Calculated properties

TiNi3 [Pmmn] by EAM (force field) -> volume 12 Å³/atom; vs expt.: TiNi3 (P63/mmc): volume 11.67 Å³/atom (diffraction)
trigonal Co7MnNi2 [P3m1] by r2SCAN -> volume 11 Å³/atom